Simulation summary

We ran r²SCAN on GaGeO2 (No. 160) and found that its volume is 12 Å³ per atom.
We ran Boltzmann equation in r²SCAN+rVV10 on InSiTe3 (P-31m) and found that its share of the lattice thermal conductivity that is tunnelling between modes at 300 K by the Boltzmann equation in r2SCAN is 5.27 %, its ratio of the best direction's lattice thermal conductivity to the worst's at 300 K by the Boltzmann equation in r2SCAN is 2.78, its lattice thermal conductivity in r2SCAN with dispersion forces at 300 K in the worst direction is 0.89 W/(m K), its mean width of the phonons, as a share of their frequency, in r2SCAN with dispersion forces at 300 K is 2.3 % and its mean lattice thermal conductivity at 300 K by the Boltzmann equation in r2SCAN is 1.95 W/(m K). Experiment gives InSiTe3 (P-3) a thermal conductivity of 0.75 W/(m K) (polycrystal, 95% dense, 295 K, laser flash).
We ran HSE on La2SnSe (R-3m) and found that its volume is 32 Å³ per atom.
We ran r²SCAN+U on CrCaP2O7 (No. 2) and found that its formation energy is -2.7 eV per atom.
When chalcopyrite CdSiAs2 (I-42d) (temperature: 300) is calculated with Boltzmann equation in the hybrid HSE06, the mean lattice thermal conductivity at 300 K by the Boltzmann equation in HSE06 is 8.45 W/(m K), the lattice thermal conductivity in its worst direction at 300 K by the Boltzmann equation in HSE06 is 7.93 W/(m K), the ratio of the best direction's lattice thermal conductivity to the worst's at 300 K by the Boltzmann equation in HSE06 is 1.10, the mean width of the phonons, as a share of their frequency, at 300 K by the Boltzmann equation in HSE06 is 0.90 % and the share of the lattice thermal conductivity that is tunnelling between modes at 300 K by the Boltzmann equation in HSE06 is 1.00 %.
We ran Boltzmann equation in r²SCAN on double perovskite TaYSr2O6 and found that its share of the lattice thermal conductivity that is tunnelling between modes at 300 K by the Boltzmann equation in r2SCAN is 15.94 %, its ratio of the best direction's lattice thermal conductivity to the worst's at 300 K by the Boltzmann equation in r2SCAN is 1.10, its lattice thermal conductivity in its worst direction at 300 K by the Boltzmann equation in r2SCAN is 3.00 W/(m K), its mean width of the phonons, as a share of their frequency, at 300 K by the Boltzmann equation in r2SCAN is 3.09 % and its mean lattice thermal conductivity in r2SCAN at 300 K is 3.1 W/(m K).
When chalcopyrite AlAgS2 is calculated with Boltzmann equation in r²SCAN+rVV10, the share of the lattice thermal conductivity that is tunnelling between modes at 300 K by the Boltzmann equation in r2SCAN is 15.36 %, the ratio of the best direction's lattice thermal conductivity to the worst's at 300 K by the Boltzmann equation in r2SCAN is 1.17, the lattice thermal conductivity in its worst direction at 300 K by the Boltzmann equation in r2SCAN is 1.00 W/(m K), the mean width of the phonons, as a share of their frequency, at 300 K by the Boltzmann equation in r2SCAN is 4.19 % and the mean lattice thermal conductivity in r2SCAN with dispersion forces at 300 K is 1.11 W/(m K).
When WY3O7 (No. 63) is calculated with r²SCAN+U+rVV10, with HSE06's ε∞, the static dielectric constant is 35.